Computed values

1. MgSeO4 (Cmcm), +3% biaxial strain in the (001) plane: DFT-PBE calculated smallest direct gap 2.909 eV
2. zinc-blende ZnSe (F-43m), -1% biaxial strain in the (001) plane: Stillinger-Weber (force field) volume 22.6 Å³ per atom [experimental value: unstrained ZnSe (F-43m): volume = 22.55 Å³/atom (diffraction)]
3. PbTi2SnO6 (P4/mmm): mBJ calculated band gap 1.66 eV
4. orthorhombic SiGe (#51), -2.4% uniaxial strain along [001]: DFT-PBEsol volume 21.2 Å³ per atom
5. orthorhombic NbMoS₄ (#65): DFT-PBEsol formation energy -0.75 eV per atom
6. WMoS4 (P-6m2), +2.25% biaxial strain in the (0001) plane, other dimensions held: r²SCAN+rVV10 energy relative to the unstrained cell 16.45 meV/atom, mean in-plane stress, positive in tension 6.298 GPa
7. orthorhombic ZrHf₃O₈ (#25): WC (remark: doubtful: it includes the strain energy of another functional's geometry) energy relative to the I-42m order 0.022 meV/atom
8. ZnMn2Se4 (Fd-3m), +1.2% biaxial strain in the (001) plane: MACE-MPA-0 (machine-learned potential) volume 22.0 Å³ per atom